Crystal, Symmetry, Case, Method, Remark, Volume [Å³ per atom], experiment
Ag3CuS2, "Ibam, No. 72", -, GGA-PBEsol, -, 19.9, Ag3CuS2 (I41/amd): volume = 18.41 Å³/atom (diffraction)
BiSbS2, "P3m1, No. 156", "(0001) biaxial strain, ε = +3.6%", PET-OMat-S+D3(BJ) (machine-learned potential), -, 26.4, -
Pd8In2Se, "P4/mmm, No. 123", -, LDA, -, 15.5, -
CdS, "P3_221, No. 154", -, PET-MAD-S 1.6+D3(BJ) (machine-learned potential), doubtful, 19.8, CdS (F-43m): volume = 24.81 Å³/atom (diffraction)